| Formula | Symmetry | Case | observed | Theory | Remark | Result |
|---|---|---|---|---|---|---|
| B4PAsSb2 | I-42m | - | - | DFT (PBEsol) | doubtful | static dielectric constant 11.3 |
| LiZrPdGa | F-43m | - | - | DFT (PBEsol) | doubtful | mean electronic relative permittivity 20.57; mean lattice thermal conductivity at 300 K 11.68 W/(m K); mean lattice thermal conductivity at 300 K with a single isotope of each element 12.62 W/(m K); long-wavelength refractive index (mean over directions) 4.535 |
| W-Mo-Pt compound WMoPt4 | P4/mmm | uniaxial strain ∥ [001]: +0.8% | - | DFT-LDA | - | volume 14.8 Å³ per atom |
| calcium gold arsenide (CaAuAs) | P-6m2 | - | - | r2SCAN meta-GGA | without LO-TO splitting | highest zone-center phonon frequency 184 cm⁻¹ |
| barium magnesium telluride (Ba4MgTe5) | R-3m | - | - | GAM | - | formation energy -1.22 eV per atom |
| hafnium tin platinum selenide (Hf2SnPtSe8) | P2/m | - | - | rVV10 | - | volume 25.4 Å³ per atom |
| Ag2In2SeS3 | C2 | +0.5% biaxial strain in the (001) plane | - | HSE12 | without LO-TO splitting | highest zone-center phonon frequency 328 cm⁻¹ |
| nickel disilicide | Fm-3m | +2.25% (110) biaxial strain, out-of-plane dimension fixed | - | DFT-LDA | without LO-TO splitting | highest zone-center phonon frequency 327 cm⁻¹ |
| TiW | Cmm2 | - | - | HSE06 hybrid DFT | - | calculated band gap 0.00 eV |
| GaIn2AlTe2SeS | Cm | - | - | optB86b-vdW | - | calculated band gap 0.84 eV |
| zinc mercury sulfide (ZnHg3S4) | R3m | - | - | BEEF-vdW | without LO-TO splitting | highest zone-center phonon frequency 297 cm⁻¹ |
| Hf-Ag-Ga compound HfAgGa | Amm2 | - | - | PET-OMat-S (machine-learned potential) | - | volume 18.2 Å³ per atom |
| ZnO | P3m1 | +1.2% biaxial strain in the (0001) plane | unstrained ZnO (P63mc): highest zone-centre phonon = 551.7 cm⁻¹ (single crystal, 10 K, inelastic neutron scattering) | r2SCAN meta-GGA | without LO-TO splitting | highest zone-center phonon frequency 549 cm⁻¹ |
| Mg4Si3GeN8 | P1 | +2.4% [010] uniaxial strain, lateral dimensions fixed | - | HSE06 hybrid DFT | - | calculated band gap 4.90 eV |
| cadmium mercury sulfide (CdHg2S3) | Imm2 | fixed MgHg2S3 cell | - | HISS | - | calculated band gap 1.41 eV |
| AlInAsSb | Pmm2 | uniaxial strain ∥ [010]: +1.2% | - | MACE-MPA-0 (machine-learned potential) | - | volume 29.3 Å³ per atom |
| yttrium chromite | R-3c | fixed LaCrO3 cell | - | HSE06 hybrid DFT | - | calculated band gap 3.90 eV |
| lithium mercury bismuth fluoride (LiHgBiF6) | P3 | - | - | HSE06 hybrid DFT | doubtful: it includes the strain energy of another functional's geometry | formation energy -2.25 eV per atom |
| Fe3Al | Fm-3m | -1% biaxial strain in the (001) plane | unstrained Fe3Al (Fm-3m): band gap = 0 eV (metallic, no gap) | HSE12s | - | calculated band gap 0.00 eV |
| strontium silver tin phosphide (Sr3Ag2Sn2P4) | P-3m1 | fixed Sr3Ag2Zn2P4 cell | - | AM05 | - | density of states within about 0.4 eV of the Fermi level 0.193 states/eV per atom |
| hexagonal delafossite CuScO2 | - | uniaxial strain ∥ [0001]: -1% | - | r2SCAN meta-GGA | - | mean transverse strain 0.367 % |
| magnesium nickel oxide (MgNiO2) | I41/amd | (001)-plane biaxial strain: +1% | - | r2SCAN meta-GGA | not the ground state | largest spin moment on one atom 1.688 μB; energy relative to the unstrained cell 2.140 meV/atom; mean in-plane stress, positive in tension 3.637 GPa |
| Hf-Mn-Au compound HfMnAu4 | P4/mmm | under 16 GPa | - | r2SCAN meta-GGA | without LO-TO splitting | highest zone-center phonon frequency 216 cm⁻¹ |
| gold palladium tin antimonide (AuPd2Sn2Sb) | R-3m | - | - | r2SCAN meta-GGA | - | volume 21.8 Å³ per atom |
| Ga2AlN2P | P3m1 | +2% biaxial strain in the (11-20) plane | - | DFT-LDA | - | density of states within about 0.2 eV of the Fermi level 0.086 states/eV per atom |
| HgZn3S4 | Cm | at 1.5 GPa | - | Stillinger-Weber (force field) | - | lowest optical phonon at the zone centre (negative if imaginary) 70.07 cm⁻¹ |
| ZrW3O8 | P1 | - | - | PET-MAD-S 1.6 (machine-learned potential) | - | bulk modulus 232 GPa |
| Na3LiH4Te4 | P1 | - | - | r2SCAN meta-GGA | doubtful | formation energy -0.49 eV per atom |
| Sn2VS5Se | P3m1 | fixed ZrSn2S5Se cell | - | HISS | - | largest spin moment on one atom 1.978 μB |
| Nb-Co compound Nb3Co | Fm-3m | - | - | HSE06 hybrid DFT | without LO-TO splitting | highest zone-center phonon frequency 251 cm⁻¹ |
| LiNbO3-type lithium tantalate | - | under 5 GPa | LiTaO3 (R3c) at ambient pressure: thermal conductivity = 4.2 W/(m K) (single crystal), thermal conductivity = 4.4 W/(m K) (298 K) | PET-OMat-S (machine-learned potential) | - | mean lattice thermal conductivity at 300 K 8.456 W/(m K); lattice thermal conductivity across the c axis at 300 K 7.349 W/(m K); lattice thermal conductivity along the c axis at 300 K 10.67 W/(m K); mean lattice thermal conductivity at 300 K with a single isotope of each element 8.477 W/(m K) |
| molybdenum iridium silicide (Mo2IrSi3) | P4/mmm | +3% (110) biaxial strain, out-of-plane dimension fixed | - | HSE06 hybrid DFT | - | calculated band gap 0.00 eV |